Q: What does HSE give for Ru$_{2}$BaGeP (space group I4mm)?
A: The DOS within ~0.2 eV of E$_{F}$ is 0.325 states/eV per atom, the VRH shear modulus G is 58.29 GPa, the Hill Young's modulus E$_{H}$ is 139.7 GPa, the elastic stiffness coefficient c$_{11}$ is 208.8 GPa, the elastic stiffness coefficient c$_{12}$ is 69.62 GPa and the elastic stiffness coefficient c$_{13}$ is 39.87 GPa.

Task: estimate the SCAN+rVV10 result for zinc oxide (under biaxial strain of +1.2% in the (10$\bar{1}$0) plane).
Answer: calculated E$_{g}$ 1.08 eV
Experiment gives unstrained ZnO (wurtzite, P63mc) a band gap of 3.37 eV (bulk).

Q: What does r²SCAN give for Lu$_{4}$CO$_{3}$ (space group Cmmm)?
A: The heat of formation is -2.57 eV per atom.

Q: What does r²SCAN give for BiZnSrF (space group P4/nmm) (under biaxial strain of +1.5% in the (001) plane)?
A: The elastic strain energy is 2.572 meV/atom and the average in-plane stress (tensile positive) is 1.077 GPa.

Task: estimate the r2SCAN+D4 result for Zn$_{3}$MgS$_{4}$ (space group P3m1).
Answer: atomic volume 20.1 Å^3/atom

Task: estimate the GGA-PBEsol result for BaZrAs2 (space group P63/mmc).
Answer: atomic volume 25.8 Å^3/atom

Q: What does GGA-PBEsol give for weberite-type CrNiNa$_{2}$F$_{7}$ (under biaxial strain of -0.5% in the (001) plane)?
A: The highest spin magnetic moment among all atomic sites is 2.838 μ_B, the elastic strain energy is 0.438 meV/atom and the average in-plane stress (tensile positive) is -0.697 GPa.

Q: What does HSE06+D3 give for nitronium nitrate (nitrogen pentoxide)?
A: The calculated E$_{g}$ is 2.94 eV.

Task: estimate the MS-PBEl result for Sc2FeAl4Sn2 (space group I4/mmm).
Answer: DOS within ~0.2 eV of E$_{F}$ 0.327 states/eV per atom

Q: What does AM05 give for Cu$_{2}$Cd$_{3}$Ca$_{2}$ (space group C2/m)?
A: The DOS within ~0.2 eV of E$_{F}$ is 0.473 states/eV per atom.

Q: What does PBEsol+DMFT give for Mo$_{2}$SnS$_{5}$Te (space group P3m1)?
A: The maximum long-time d-shell magnetic moment in the paramagnetic phase is 0.087 μ_B, the maximum short-time (τ = 0) d-shell moment is 1.767 μ_B and the quasiparticle mass enhancement factor m*/m$_{b}$ is 1.101.

Task: estimate the GGA-PBEsol result for Ti$_{2}$VSi$_{3}$C$_{6}$ (space group P3m1) (+2% [11$\bar{2}$0] uniaxial strain).
Answer: DOS within ~0.4 eV of E$_{F}$ 0.317 states/eV per atom, elastic strain energy 3.985 meV/atom and stress along the uniaxial loading direction (positive for tension) 5.604 GPa

Q: What does TASK give for Ga$_{3}$Al$_{5}$N$_{8}$ (space group C222)?
A: The electron effective mass is 0.37 mₑ.

Task: estimate the GGA-PBEsol result for KFr$_{3}$Br$_{4}$ (space group Cmmm).
Answer: atomic volume 45.9 Å^3/atom

Task: estimate the PBEsol+DMFT result for Co$_{3}$Ir$_{3}$W$_{2}$ (space group P$\bar{6}$m2) (under biaxial strain of -1.5% in the (11$\bar{2}$0) plane).
Answer: maximum long-time d-shell magnetic moment in the paramagnetic phase 0.302 μ_B, maximum short-time (τ = 0) d-shell moment 1.480 μ_B and quasiparticle mass enhancement factor m*/m$_{b}$ 1.424

Task: estimate the HSE result for MoWAl10 (space group P312).
Answer: elastic stiffness coefficient c$_{33}$ 303.8 GPa, elastic stiffness coefficient c$_{44}$ 118.4 GPa, Voigt-Reuss-Hill Poisson ratio ν$_{VRH}$ 0.181, polycrystalline longitudinal sound velocity 7.463 km/s, S-wave velocity of the polycrystalline material 4.659 km/s and Debye characteristic temperature from elastic data 617.4 K

Task: estimate the MGGAC result for Co$_{5}$Y$_{2}$P$_{2}$ (space group P4/mmm) (under biaxial strain of +3% in the (001) plane).
Answer: DOS within ~0.2 eV of E$_{F}$ 0.637 states/eV per atom, spin polarization near the Fermi level -47.32 % and highest spin magnetic moment among all atomic sites 1.594 μ_B

Q: What does SG4 give for GaIn$_{5}$As$_{4}$Sb$_{2}$ (space group P3m1)?
A: The calculated E$_{g}$ is 0.00 eV.

Task: estimate the rMS-RPBEl result for Ir12Co2Ni (space group I4/m) (+1.6% biaxial strain in the (001) plane).
Answer: DOS within ~0.4 eV of E$_{F}$ 1.020 states/eV per atom, spin polarization near the Fermi level -0.43 % and highest spin magnetic moment among all atomic sites 1.699 μ_B

Task: estimate the PET-OMAD-S (machine-learned potential) result for Zn$_{4}$HgAs$_{3}$ (space group R$\bar{3}$m).
Answer: K$_{0}$ 55 GPa

Task: estimate the TM result for VTaSi$_{6}$C$_{8}$ (space group Pm).
Answer: DOS within ~0.4 eV of E$_{F}$ 0.222 states/eV per atom, spin polarization near the Fermi level 1.10 % and highest spin magnetic moment among all atomic sites 0.558 μ_B

Q: What does r²SCAN give for Al$_{2}$Sc$_{2}$YN$_{5}$ (space group C2/m) (+1% (001) biaxial strain, out-of-plane dimension fixed)?
A: The electron effective mass is 0.42 mₑ.

Task: estimate the r²SCAN result for InMo$_{3}$O$_{9}$ (space group P6mm) (+1.2% [0001] uniaxial strain).
Answer: unit cell dimension a 7.269 Å, c 4.099 Å, density 4.839 g/cm³, mean NN distance 1.885 Å, shortest Mo–X distance (X in the first shell) 1.709 Å and longest Mo bond length in the first coordination shell 1.925 Å

Q: What does GW (G0W0 from r2SCAN) give for C$_{10}$H$_{2}$F$_{4}$O$_{2}$S (space group P$\bar{1}$) (P = 1 GPa)?
A: The calculated smallest direct gap is 5.630 eV.

Q: What does DFT-LDA give for SnIr$_{2}$Mn (space group Fm$\bar{3}$m) (in the MnIr$_{2}$Ga lattice)?
A: The net magnetic moment μ is 1.15 μ_B/atom.

Q: What does LC-ωPBE give for Ta2O5 (space group Pmmn)?
A: The calculated E$_{g}$ is 8.99 eV.
Experiment gives Ta2O5 (Amm2) a band gap of 4.0 eV (powder, diffuse reflectance).

Task: estimate the r²SCAN result for gallium(III) telluride (space group P6$_{1}$).
Answer: harmonic mean of the directional hole effective masses 0.392 mₑ
In experiments on Ga2Te3 (α, cubic, F-43m), the hole mass is 0.23 m_e.

Q: What does SevenNet-0 (machine-learned potential) give for In$_{2}$AuAg$_{3}$MgCa (space group R$\bar{3}$m)?
A: The heat of formation is -0.29 eV per atom.

Q: What does WC give for In$_{3}$Sb$_{2}$As (space group I4/mmm)?
A: The DOS within ~0.2 eV of E$_{F}$ is 0.578 states/eV per atom.

Task: estimate the PET-OMat-S (machine-learned potential) result for strontium hexaboride (space group Pm$\bar{3}$m) (in the CaB$_{6}$ lattice).
Answer: VRH shear modulus G 122.8 GPa, Hill Young's modulus E$_{H}$ 292.5 GPa, elastic stiffness coefficient c$_{11}$ 451.7 GPa, elastic stiffness coefficient c$_{12}$ 10.73 GPa, elastic stiffness coefficient c$_{44}$ 81.22 GPa and Voigt-Reuss-Hill Poisson ratio ν$_{VRH}$ 0.191

Task: estimate the mBJ result for CdZn$_{5}$S$_{2}$Se$_{4}$ (space group P1).
Answer: harmonic mean of the directional hole effective masses 0.454 mₑ

Task: estimate the r²SCAN result for ruthenium monosilicide (space group P6$_{3}$/mmc) (remark: doubtful).
Answer: mean Fermi velocity ⟨v$_{F}$⟩ 2.360 10⁵ m/s